Within HSE06, zinc-blende MnN (remark: doubtful) is found to have a calculated minimum direct band gap of 0.492 eV.
Within HSE06, In4N3P (space group Cm) is found to have a calculated minimum direct band gap of 0.212 eV.
Within mBJ, K2SrCd2Te4 (space group C2/m) is found to have a calculated minimum direct band gap of 2.350 eV.
AsS (space group C2/c) (under 6 GPa) was studied in DSH, where its calculated minimum direct band gap equals 1.860 eV.
Within BEEF-vdW, Ag2CuPO4 (space group P1) (+1.6% strain along [001], no Poisson relaxation) is found to have a calculated minimum direct band gap of 1.070 eV.
Within mTASK, Pb2Si3O8 (space group C2/m) is found to have a calculated minimum direct band gap of 5.640 eV.
Ti4Co3IrAs4 (space group P-43m) was studied in LDA, where its calculated minimum direct band gap equals 1.014 eV.
Within PBE0-1/3, LiSnNO (space group Pmmn) is found to have a calculated minimum direct band gap of 3.764 eV.
Sr6SnO8 (space group Fm-3m) was studied in N12, where its calculated minimum direct band gap equals 2.741 eV.
Within HSE06, Na2MgIBr3 (space group Immm) (under 1.5 GPa) is found to have a calculated minimum direct band gap of 4.684 eV and an optical transition energy (median) of 9.021 eV.
GeH3Cl (space group Cmc21) (at 1 GPa) was studied in HSE06+D3, where its calculated minimum direct band gap equals 6.179 eV.
Pb2TiO4 (space group I4/mmm) was studied in TASK, where its calculated minimum direct band gap equals 2.207 eV.
C7H8S (space group P21) (at 4 GPa) was studied in DD-r²SCANH, where its calculated minimum direct band gap equals 5.756 eV.
Within DD-r²SCANH, C6H12N2O8 (space group P-1) is found to have a calculated minimum direct band gap of 8.052 eV.
PdTeO3 (space group P21/m) (+1% biaxial strain in the (001) plane) was studied in GW (G0W0 from r²SCAN), where its calculated minimum direct band gap equals 2.231 eV and its optical transition energy (median) equals 6.757 eV.
Within RS-DDH+SOC, delafossite YCuO2 (space group R-3m) is found to have a calculated minimum direct band gap of 4.435 eV.
Cs2KRbMg2Cd2Sb4 (space group Fmm2) (+2.4% strain along [100], no Poisson relaxation) was studied in TASK, where its calculated minimum direct band gap equals 1.233 eV.
B3P2As (space group Pmm2) (under 4 GPa) was studied in GFN1-xTB (tight binding), where its calculated minimum direct band gap equals 1.766 eV.
Within r2SCAN, W3MoO12 (space group I4mm) is found to have a calculated minimum direct band gap of 0.690 eV.
Within DD-r²SCANH, Pb2MgSe3 (space group Immm) ((001) biaxial strain, ε∥ = +3%, ε⊥ = 0) is found to have a calculated minimum direct band gap of 1.772 eV.
Within LDA, C20H14S2 (space group P21/c) (under 4 GPa) is found to have a calculated minimum direct band gap of 0.812 eV.
Within HSE06, La3NbO7 (space group Pnma) is found to have a calculated minimum direct band gap of 4.615 eV, a VRH shear modulus G of 63.00 GPa, a Young's modulus E in the Hill approximation of 159.8 GPa, an isotropic Poisson ratio (VRH) of 0.268, a polycrystalline P-wave velocity of 5.660 km s⁻¹ and a polycrystalline transverse sound velocity of 3.185 km s⁻¹. Experiment gives La3NbO7 (Pnma) a Poisson's ratio of 0.267 (polycrystal, 97.3% dense, ultrasonic pulse-echo).
In2Al5As4P3 (space group R3m) (under 2 GPa) was studied in MS1, where its calculated minimum direct band gap equals 1.609 eV.
A free-standing 2D crystal of WMoO6 (biaxial in-plane strain ε = +1%) was studied in PBE0@PBE, where its calculated minimum direct band gap equals 4.753 eV.